Computed values

[Stillinger-Weber (force field)] molybdenum diselenide, isolated sheet, +2.4% uniaxial strain in its plane, at right angles to a shortest lattice vector: lowest optical phonon at the zone centre (negative if imaginary) = 166.2 cm⁻¹
[vdW-DF-cx] CoNiCuSn in P2_1/m, no. 11, -1.5% uniaxial strain along [001]: density of states within about 0.2 eV of the Fermi level = 0.997 states/eV per atom, spin polarisation near the Fermi level = -47.91 %, largest spin moment on one atom = 1.149 μB
[LDA] monteponite (cadmium oxide): shear modulus (Hill average) = 51.20 GPa, Young's modulus (Hill average) = 139.1 GPa, elastic constant C11 = 240.2 GPa, elastic constant C12 = 124.6 GPa, elastic constant C44 = 47.21 GPa, Poisson's ratio (Hill average) = 0.358
[HSE06] orthorhombic germanium monosulfide in Pnma, no. 62: theoretical band gap = 1.73 eV [measured: band gap = 1.56 eV (orthorhombic layered alpha-GeS, 300 K, optical absorption)]
[PBEsol] Cu3Zn2Al5 in Cm, no. 8, -1.2% uniaxial strain along [001]: volume = 14.5 Å³ per atom
[SCAN] BiIn2SbTe6, isolated sheet, +2% uniaxial strain along a shortest lattice vector, other dimensions held: ionization potential = 5.34 eV
[LAK] SnGe3HfSiP8 in Pm: density of states within about 0.4 eV of the Fermi level = 0.204 states/eV per atom
[PBE] LuRe2SiC in Cmcm, no. 63: theoretical band gap = 0.00 eV
[LDA] HSnPSe3, isolated sheet: ionization potential = 5.49 eV
[LDA] CuV2Se4 in Fd-3m (remark: not the ground state): theoretical band gap = 0.00 eV
[EAM (force field)] Fe2Co3Cu3 in P-4m2, no. 115: elastic constant C44 = 90.00 GPa
[PBEsol] WTi2 in I4/mmm, +1.5% biaxial strain in the (001) plane: lattice constant a = 3.239 Å, lattice constant c = 9.255 Å, density = 9.561 g/cm³, mean distance to the nearest neighbour = 2.702 Å, shortest distance from W to its first shell of neighbours = 2.702 Å, longest distance from W to its first shell of neighbours = 2.702 Å